When BaIn2Te2Se2 in C2 is calculated with HSE06, the volume is 35.2 Å³ per atom.
We ran PBEsol on GaNi₄Nb in C2/m, #12 and found that its volume is 12.0 Å³ per atom.
When CaTiPt2Sn in I-4m2 is calculated with PBEsol, the volume is 20.3 Å³ per atom.
We ran HSE06 on Au₈SF₆ in R3̄, #148 and found that its volume is 17.2 Å³ per atom.
We ran r²SCAN on Mg2Cd3SSe4 in R3m (-0.75% biaxial strain in the (0001) plane) and found that its volume is 26.8 Å³ per atom.
When TiGeO₄ in Cmmm, #65 (external pressure of 10 GPa) is calculated with r²SCAN, the volume is 9.6 Å³ per atom.
When FeIn2Si in P63/mmc is calculated with PET-OMat-S (machine-learned potential) (remark: doubtful: it relaxed to a cell whose proportions differ from the given one's by over 8%), the volume is 17.7 Å³ per atom.
We ran rev-vdW-DF2 on GaTe in Fmm2 and found that its volume is 31.1 Å³ per atom. Experiment gives GaTe (C2/m) a volume of 29.94 Å³/atom (diffraction).
We ran r²SCAN on Ga₃PdIr₂ in P4/mmm, #123 and found that its volume is 14.1 Å³ per atom.
When Pd3PtAg2S6 in P-3m1 is calculated with B1WC, the volume is 17.9 Å³ per atom.
We ran PBEsol on In₂Sr₂O₂Te₃ in C2/m, #12 and found that its volume is 25.3 Å³ per atom.
We ran PET-OMat-S (machine-learned potential) on Sr2Sn in Fm-3m and found that its volume is 43.1 Å³ per atom. As measured, Sr2Sn (Pnma) has a volume of 37.94 Å³/atom (diffraction).
We ran HSE06 on Ni₅Zr in Cmmm, #65 and found that its volume is 12.0 Å³ per atom.
We ran rev-vdW-DF2 on KLiSe in P4/nmm and found that its volume is 24.2 Å³ per atom. As measured, it has a volume of 24.62 Å³/atom (diffraction).
We ran PET-OMat-S (machine-learned potential) on Al₃GaP₂As₂ in Amm2, #38 and found that its volume is 22.2 Å³ per atom.
We ran r²SCAN on RhLuF₆ in R3̄, #148 and found that its volume is 14.3 Å³ per atom.